Computed values

Task: estimate the DFT-PBEsol result for MoCoAl10 (R-3) (+1.6% biaxial strain in the (0001) plane).
Answer: cell volume per atom 15.1 Å³ per atom

Q: What does DFT (LDA) give for GaS (No. 166)?
A: The cell volume per atom is 20.6 Å³ per atom.
In the lab, GaS (P63/mmc) shows a volume of 21.57 Å³/atom (diffraction).